{"compound": "Rb8(O2)Br6", "space_group": "I4/mmm", "system": "start: HSE06", "method": "derived from G0W0 from HSE06", "Eg(G0W0) − Eg(HSE06) [eV]": 1.65}
{"compound": "B1 Ta1 W1", "space_group": "Cmcm", "method": "r²SCAN", "formation enthalpy [eV atom⁻¹]": -0.59}
{"compound": "In2 Te3", "space_group": "R3m", "method": "r2SCAN+rVV10", "formation enthalpy [eV atom⁻¹]": -0.39, "lab value": "In2 Te3 (cubic, F-43m): formation enthalpy = -191 kJ/mol"}
{"compound": "Au4 Ga4 U3", "space_group": "C2/m", "method": "r²SCAN", "highest magnetic moment on any atom [Bohr magnetons]": 2.75, "μ_0M_s [T]": 0.00, "absolute spin polarisation at the Fermi level [%]": 0.0, "ferromagnetic stabilization energy relative to the lowest competing magnetic order [meV per magnetic atom]": -32}
{"compound": "RbAuBr2", "space_group": "I-42m", "method": "r2SCAN+rVV10", "formation enthalpy [eV atom⁻¹]": -1.05}
{"compound": "Co15 Fe2 Th2", "space_group": "R-3m", "method": "r²SCAN", "ρ [g/cc]": 9.81, "decomposition energy ΔEd (compound minus competing phases) [meV/atom]": 24, "cohesive energy per atom [eV atom⁻¹]": 4.92, "N(EF) [per eV per atom]": 0.81}
{"compound": "Co2 Cs1 Te2", "space_group": "Cmmm", "method": "r²SCAN", "net magnetization [μ_B/atom]": 0.00}
{"compound": "Ce3 In1 P1", "space_group": "Pm-3m", "method": "GGA-PBE", "volume per atom [Å³ per atom]": 31.2}
{"compound": "Cr1 Sn2", "space_group": "C2/c", "system": "non-spin-polarized", "method": "GGA-PBE", "ρ [g/cc]": 8.18, "cohesive energy per atom [eV atom⁻¹]": 3.33, "N(EF) [per eV per atom]": 0.97}
{"compound": "Pt5C2O2Cl10", "space_group": "P1", "method": "r2SCAN+D4", "formation enthalpy [eV atom⁻¹]": -0.62}
{"compound": "Li2 Mg1 Se4 Sn1", "space_group": "I-4", "method": "HSEsol", "calculated bandgap energy [eV]": 2.80, "lab value": "Li2 Mg1 Se4 Sn1 (orthorhombic diamond-like, Pmn21): band gap = 2.62 eV (powder, 300 K, UV-vis-NIR diffuse reflectance)"}
{"compound": "Gd2Bi", "space_group": "P4/nmm", "method": "r²SCAN", "volume per atom [Å³ per atom]": 30.6}
{"compound": "(H3O)Cl·H2O", "space_group": "Cm", "method": "r2SCAN+rVV10", "formation enthalpy [eV atom⁻¹]": -1.01}
{"compound": "Al1 C2 Ga1 Na2", "space_group": "P-4m2", "method": "r²SCAN", "formation enthalpy [eV atom⁻¹]": 0.28}
{"compound": "Au2 F8 Pb1", "space_group": "I4/m", "method": "HSE", "calculated direct gap Eg^dir [eV]": 4.01, "ρ [g/cc]": 6.20, "decomposition energy ΔEd (compound minus competing phases) [meV/atom]": 38}
{"compound": "Bi1 Br3 Sc2 Se3", "space_group": "P21/m", "method": "r2SCAN+D4", "ρ [g/cc]": 4.92, "decomposition energy ΔEd (compound minus competing phases) [meV/atom]": 52}
{"compound": "Mn2GeO6", "space_group": "P-421m", "method": "r²SCAN", "ρ [g/cc]": 5.57, "cohesive energy per atom [eV atom⁻¹]": 4.98}
{"compound": "Na2 Ni3 O6", "space_group": "C2/m", "method": "r²SCAN", "volume per atom [Å³ per atom]": 10.3}
{"compound": "Hf1 I6 Zr1", "space_group": "P31m", "method": "HSE", "calculated bandgap energy [eV]": 0.67}
{"compound": "KC8Br", "space_group": "Cmmm", "method": "r2SCAN+rVV10", "formation enthalpy [eV atom⁻¹]": -0.35}
{"compound": "MgMn3Ni3Ir", "space_group": "R-3m", "method": "r²SCAN", "volume per atom [Å³ per atom]": 13.1}
{"compound": "Cl2 Hf2 S1", "space_group": "R-3m", "method": "HSE", "calculated bandgap energy [eV]": 0.46}
{"compound": "Cs2PbCuCl6", "space_group": "Fm-3m", "method": "r2SCAN+rVV10", "ρ [g/cc]": 4.41, "decomposition energy ΔEd (compound minus competing phases) [meV/atom]": 14, "cohesive energy per atom [eV atom⁻¹]": 3.31, "N(EF) [per eV per atom]": 0.17}
{"compound": "O13 Th5 Y2", "space_group": "P1", "method": "r²SCAN", "ρ [g/cc]": 8.56}
{"compound": "Mn2 O7 Sr4", "space_group": "Amm2", "method": "r2SCAN+U", "remark": "the magnetic order is undecided", "highest magnetic moment on any atom [Bohr magnetons]": 3.29, "μ_0M_s [T]": 0.49, "absolute spin polarisation at the Fermi level [%]": 100, "ferromagnetic stabilization energy relative to the lowest competing magnetic order [meV per magnetic atom]": 0.6}
{"compound": "Zn2(NH2)P", "space_group": "Cm", "method": "r²SCAN", "ρ [g/cc]": 3.71}
{"compound": "NaPt4Si4", "space_group": "I422", "method": "the RPA on formation and cohesion (on PBEsol's orbitals)", "formation energy in the random phase approximation [eV atom⁻¹]": -0.65}
{"compound": "wurtzite MgS", "space_group": "P63mc", "method": "G0W0 from r2SCAN", "smallest direct quasiparticle gap from G0W0 on top of r2SCAN [eV]": 5.60, "energy of the minimum direct gap above Eg in r²SCAN-based G₀W₀ [eV]": 0.00}
{"compound": "Cr7 O16 V3", "space_group": "P1", "method": "r2SCAN+U", "remark": "the magnetic order is undecided", "net magnetization [μ_B/atom]": 0.27}
{"compound": "Ni2Si", "space_group": "I4/mmm", "method": "r²SCAN", "net magnetization [μ_B/atom]": 0.00}
{"compound": "Cl1 Cs1 O4", "space_group": "R3m", "method": "HSE", "formation enthalpy [eV atom⁻¹]": -0.61, "lab value": "Cl1 Cs1 O4 (orthorhombic, Pnma): formation enthalpy = -443 kJ/mol"}
{"compound": "Ga2 Te5", "space_group": "I4/m", "system": "non-spin-polarized", "method": "r²SCAN", "volume per atom [Å³ per atom]": 32.8}